DFT results

At the TPSS level, KYZr2O6 in P4/mmm, No. 123 shows a hole effective mass mh* harmonically averaged over directions of 1.593 m₀. According to DFT-PBE, MgCdW2O8 in P2, No. 3 (under uniaxial strain of +3.6% in the [001] direction, other dimensions fixed) (remark: doubtful) has a hole effective mass mh* harmonically averaged over directions of 2.369 m₀. According to DFT (LDA), Al2SbAs in P-4m2, No. 115 has a hole effective mass mh* harmonically averaged over directions of 0.187 m₀. According to DFT-PBEsol, MgCdZnO3 in P3m1, No. 156 (-1% isotropic strain within the (0001) plane) has a hole effective mass mh* harmonically averaged over directions of 1.050 m₀, a strain energy per atom of 2.105 meV per atom and a ⟨σ∥⟩ (tension positive) of -2.953 GPa. At the DFT-PBEsol level, ScGaAl2N4 in Cm, No. 8 (pressure: 5 GPa) shows a hole effective mass mh* harmonically averaged over directions of 1.613 m₀. According to DFT-r2SCAN, Ge3Si3N8 in Cc, No. 9 (-0.75% isotropic strain within the (001) plane) (remark: doubtful) has a hole effective mass mh* harmonically averaged over directions of 1.558 m₀. According to DFT-PBEsol, a 2D form of SnPt2S2Te3Se (uniaxial Δa/a0 = +2.4%, with a the shortest lattice vector) (remark: doubtful) has a hole effective mass mh* harmonically averaged over directions of 0.858 m₀. At the DFT (LDA) level, a 2D form of PbSnO2 shows a hole effective mass mh* harmonically averaged over directions of 4.299 m₀. At the DFT-PBEsol level, GeSi3 in P3m1, No. 156 (pressure: 0.5 GPa) (remark: doubtful: the gap is so narrow that the bands may be inverted) shows a hole effective mass mh* harmonically averaged over directions of 0.203 m₀. According to rev-vdW-DF2, BN in P-6m2 (-3% biaxial strain in the (0001) plane) (remark: doubtful) has a hole effective mass mh* harmonically averaged over directions of 0.875 m₀. According to AM05, half-Heusler ThPtSn (remark: doubtful) has a hole effective mass mh* harmonically averaged over directions of 0.325 m₀. According to DFT (LDA), InGa3O6 in Cm, No. 8 (remark: doubtful) has a hole effective mass mh* harmonically averaged over directions of 3.201 m₀. At the PBE+D4 level, BaAlGaO3F2 in P-62c, No. 190 shows a hole effective mass mh* harmonically averaged over directions of 1.936 m₀. At the DFT-PBE level, lithium antimonate in R-3, No. 148 (-4.5% equibiaxial strain in (11-20), other strain components zero) (remark: doubtful) shows a hole effective mass mh* harmonically averaged over directions of 2.656 m₀. At the DFT-PBE level, LiMnPO4 in Pnma (-2.4% biaxial strain in the (001) plane) shows a hole effective mass mh* harmonically averaged over directions of 2.399 m₀, a highest spin magnetic moment among all atomic sites of 4.518 μB, a strain energy per atom of 8.173 meV per atom and a ⟨σ∥⟩ (tension positive) of -4.673 GPa. As measured, unstrained LiMnPO4 (olivine, Pnma) has an ordered moment of 4.29 μB (for Mn). At the rev-vdW-DF2 level, WMoSeTe3 in P3m1 (-1% biaxial strain in the (0001) plane) (remark: doubtful) shows a hole effective mass mh* harmonically averaged over directions of 1.838 m₀. According to DFT-PBEsol, CdZn4S5 in R3m, No. 160 has a hole effective mass mh* harmonically averaged over directions of 0.510 m₀. According to PBE+D3(BJ), In3Al4P3As4 in R3m has a hole effective mass mh* harmonically averaged over directions of 0.258 m₀. At the DFT-PBE level, Y2Si3P4O3 in P-421m shows a hole effective mass mh* harmonically averaged over directions of 0.860 m₀. According to DFT-r2SCAN, wurtzite magnesium telluride in P6_3mc, No. 186 has a hole effective mass mh* harmonically averaged over directions of 0.512 m₀. According to PBE+U, Pb3Ti2SnO9 in Pm, No. 6 (+2% isotropic strain within the (001) plane) has a hole effective mass mh* harmonically averaged over directions of 0.636 m₀. According to r2SCAN+D4, Mg2Cd2ZnHgTe6 in P1, No. 1 has a hole effective mass mh* harmonically averaged over directions of 0.268 m₀. According to DFT-PBE, HgIn2Se4 in I-4 (-0.75% biaxial strain in the (001) plane) has a hole effective mass mh* harmonically averaged over directions of 0.204 m₀, a strain energy per atom of 0.361 meV per atom and a ⟨σ∥⟩ (tension positive) of -0.242 GPa. At the DFT-PBEsol level, Ga4PAs3 in R3m shows a hole effective mass mh* harmonically averaged over directions of 0.106 m₀.